First-principles data

DFT-PBEsol predicts that the (110) facet of TiCoNiZn (F4̄3m, #216) (d_slab = 10.2 Å) has a N(E) within ~0.2 eV of EF of 0.693 states/eV per atom.

DFT-PBEsol predicts that YScPd₂Ga₂ (P3̄m1, #164) has a N(E) within ~0.2 eV of EF of 0.557 states/eV per atom.

PBEsol+SOC predicts that the (112̄0) facet of BaNi₃ (R3̄m, #166) (d_slab = 6.1 Å) has a N(E) within ~0.2 eV of EF of 1.306 states/eV per atom, a largest single-site spin moment (m_max) of 0.526 Bohr magnetons and a maximum absolute m_orb over all atomic sites of 0.063 Bohr magnetons.

DFT (LDA) predicts that the (110) facet of Co₅Ga₄Al (P4/mmm, #123) (d_slab = 4.0 Å) has a N(E) within ~0.2 eV of EF of 1.532 states/eV per atom, a spin polarization near EF of -58.64 % and a largest single-site spin moment (m_max) of 0.632 Bohr magnetons.

DFT-r2SCAN gives CuFeSb (R3m, #160) a N(E) within ~0.2 eV of EF of 0.486 states/eV per atom, a spin polarization near EF of -21.83 % and a largest single-site spin moment (m_max) of 3.063 Bohr magnetons. Experiment gives CuFeSb (P4/nmm) an ordered moment of 1.5 μB (for Fe, neutron powder diffraction).

r2SCAN+rVV10 predicts that YRhZn (P6̄2m, #189) has a N(E) within ~0.2 eV of EF of 0.490 states/eV per atom.

optB88-vdW gives a 2D slab of MoReS₃Se (Cm, #8) (2-layer) a N(E) within ~0.2 eV of EF of 0.515 states/eV per atom.

DFT-r2SCAN predicts that the (001) surface of Hf2Zr2C3 (P-1) (5.6 Å film) has a N(E) within ~0.2 eV of EF of 0.721 states/eV per atom.

DFT-PBEsol gives the (101̄0) facet of SrAgIn (P6̄2m, #189) (d_slab = 20.2 Å) a N(E) within ~0.2 eV of EF of 0.594 states/eV per atom.

DFT-r2SCAN gives the (110) facet of RhPdZnAl (P4mm, #99) (d_slab = 6.4 Å) a N(E) within ~0.2 eV of EF of 0.358 states/eV per atom.

DFT (LDA) predicts that the (100) facet of Rh₄CoNi₅ (C2/m, #12) (d_slab = 12.8 Å) has a N(E) within ~0.2 eV of EF of 1.860 states/eV per atom, a spin polarization near EF of -19.83 % and a largest single-site spin moment (m_max) of 1.590 Bohr magnetons.

DFT (LDA) gives the (001) facet of Au₃O₄ (P2₁/c, #14) (d_slab = 8.1 Å) a N(E) within ~0.2 eV of EF of 0.918 states/eV per atom.

GAM predicts that Hf₄NbN₅ (I4/m, #87) has a N(E) within ~0.2 eV of EF of 0.264 states/eV per atom.

r2SCAN+rVV10 gives WCr₈ (I4/mmm, #139) a N(E) within ~0.2 eV of EF of 0.574 states/eV per atom.

rMS-RPBEl predicts that the (110) facet of Sr₂MgZn (P4/mmm, #123) (d_slab = 5.5 Å) (remark: doubtful) has a N(E) within ~0.2 eV of EF of 0.883 states/eV per atom.

DFT-r2SCAN predicts that the (112̄0) facet of Zr₂Ni₃Sn₂ (R3m, #160) (d_slab = 8.7 Å) has a N(E) within ~0.2 eV of EF of 0.729 states/eV per atom.

vdW-DF3-opt1 predicts that MoNiAu₂ (P4mm, #99) has a N(E) within ~0.2 eV of EF of 0.716 states/eV per atom and a mean magnitude of the group velocity on the Fermi surface of 3.753 10⁵ m/s.

DFT-r2SCAN gives the (100) surface of ThAu2Si2 (I4/mmm) (4.3 Å film) a N(E) within ~0.2 eV of EF of 0.429 states/eV per atom.

MS-PBEl predicts that Pt₂CuGa (I4/mmm, #139) has a N(E) within ~0.2 eV of EF of 0.255 states/eV per atom and a mean magnitude of the group velocity on the Fermi surface of 9.523 10⁵ m/s.

vdW-DF-C09 gives the (110) facet of Co₄Pt₄Ni (I4/mmm, #139) (d_slab = 11.2 Å) a N(E) within ~0.2 eV of EF of 1.270 states/eV per atom, a spin polarization near EF of -61.37 % and a largest single-site spin moment (m_max) of 1.961 Bohr magnetons.

r2SCAN+D3(BJ)-ATM predicts that the (001) facet of TiNb₁₀ (C2/m, #12) (d_slab = 18.5 Å) has a N(E) within ~0.2 eV of EF of 1.386 states/eV per atom.

DFT-PBEsol predicts that Cu₅In (P6̄2m, #189) has a N(E) within ~0.2 eV of EF of 0.299 states/eV per atom.

DFT-HSE06 gives PtPd₃Au₂ (P4/mmm, #123) a N(E) within ~0.2 eV of EF of 0.800 states/eV per atom.

DFT-PBEsol gives the (101) surface of La4Sc (I4/mmm) (3.6 Å film) a N(E) within ~0.2 eV of EF of 3.307 states/eV per atom.